rev-vdW-DF2 gives PbBr$_{2}$ (lead bromide) (Cmce) (ε$_{biax}$ = +1% in the (001) plane) a volume of 36.7 Å³ per atom. In experiments on unstrained PbBr2 (Pnma), the volume is 30.34 Å³/atom (diffraction). EAM (force field) predicts that TaTiAl$_{6}$ (P$\bar{6}$m2) has a volume of 16.9 Å³ per atom. PBEsol gives Pd2Si (P63/mmc) (at 4.5 GPa) a volume of 13.6 Å³ per atom. In the lab, Pd2Si (P-62m) at ambient pressure shows a volume of 13.94 Å³/atom (diffraction). PBE predicts that PbSi9 (R3m) (at 4 GPa) has a volume of 21.1 Å³ per atom. PET-OMAD-S (machine-learned potential) gives Li$_{2}$TaNbO$_{6}$ (R3) (ε$_{biax}$ = +2.4% in the (0001) plane) a volume of 10.9 Å³ per atom. PBEsol predicts that AuITe2 (Pmma, no. 51) has a volume of 29.9 Å³ per atom. As measured, it has a volume of 30.24 Å³/atom (diffraction). PBE gives Ni$_{2}$Hg$_{3}$Ge (Fd$\bar{3}$m) a volume of 17.0 Å³ per atom. PET-OMat-S (machine-learned potential) gives Sc$_{2}$GaAlO$_{6}$ (Cm) (at 5 GPa) a volume of 11.0 Å³ per atom. TPSS predicts that Ge$_{5}$Si$_{3}$ (P3m1) (at 2 GPa) has a volume of 21.7 Å³ per atom. rVV10 predicts that hexagonal GST has a volume of 31.6 Å³ per atom. r2SCAN predicts that Ag$_{2}$Se (silver selenide) (Cmce) has a volume of 20.8 Å³ per atom. Experimentally, Ag2Se (P212121) has a volume of 19.80 Å³/atom (diffraction). PET-OMAD-S (machine-learned potential) predicts that TaVS5 (P2/m) (at 6 GPa) has a volume of 17.3 Å³ per atom. LDA predicts that WO$_{3}$ (tungsten trioxide) (P4/nmm) has a volume of 13.6 Å³ per atom. When WO3 (P4/nmm) is measured, the volume is 13.83 Å³/atom (diffraction). PET-OMat-S (machine-learned potential) predicts that Fe$_{2}$CoCu (I4/mmm) has a volume of 11.5 Å³ per atom. PBEsol predicts that rutile niobium dioxide has a volume of 11.6 Å³ per atom. When NbO2 (I41/a) is measured, the volume is 11.72 Å³/atom (diffraction). PET-OMat-S (machine-learned potential) predicts that VPbO4 (Cmmm) (remark: not the ground state) has a volume of 12.4 Å³ per atom. PBE+U gives Co$_{2}$VMoO$_{8}$ (C2/m) a volume of 12.3 Å³ per atom. PBE predicts that Zn$_{7}$Se$_{2}$Te$_{5}$ (R3m) (ε$_{biax}$ = -0.8% in the (0001) plane) has a volume of 27.5 Å³ per atom. PW91 gives Ru$_{6}$Ir (P$\bar{3}$m1) a volume of 14.0 Å³ per atom. PBEsol predicts that cubic perovskite CsCaF3 (Pm-3m) (-2% biaxial strain in the (001) plane) has a volume of 17.5 Å³ per atom. PBEsol predicts that Li$_{2}$VSe$_{2}$ (I222) has a volume of 20.3 Å³ per atom. PBEsol gives WMo (Cmmm) (+2% biaxial strain in the (100) plane) a volume of 16.0 Å³ per atom. PBEsol gives CoNi$_{3}$Si$_{8}$ (Pm$\bar{3}$m) (ε$_{biax}$ = -0.75% in the (001) plane) a volume of 12.7 Å³ per atom. PBE predicts that MnP2FeO6 (R3) has a volume of 15.5 Å³ per atom. PET-MAD-S 1.6 (machine-learned potential) predicts that GeSi$_{3}$C$_{4}$ (P3m1) has a volume of 10.8 Å³ per atom. GFN1-xTB (tight binding) predicts that wurtzite GaN (P63mc) (+1% biaxial strain in the (0001) plane) has a volume of 13.2 Å³ per atom. When unstrained GaN (P63mc) is measured, the volume is 11.52 Å³/atom (diffraction). PBE+D3(BJ) predicts that TiReS2Se2 (P-6m2) has a volume of 19.2 Å³ per atom. LDA gives B3 aluminum antimonide a volume of 28.4 Å³ per atom. Measurements on it find a volume of 28.86 Å³/atom (diffraction). PET-OMat-S+D3(BJ) (machine-learned potential) predicts that Hf$_{3}$ZrSe$_{8}$ (C2/m) (ε$_{biax}$ = +1% in the (100) plane) has a volume of 24.7 Å³ per atom. PET-OMAD-S (machine-learned potential) gives A15 vanadium-gallium a volume of 13.2 Å³ per atom. PET-OMat-S (machine-learned potential) predicts that Ni6In2BiSb (Pmm2) (-1% biaxial strain in the (100) plane) has a volume of 16.1 Å³ per atom. rev-vdW-DF2 predicts that SnGe$_{3}$Se$_{4}$ (Pm) (ε$_{biax}$ = +0.75% in the (001) plane) has a volume of 24.7 Å³ per atom.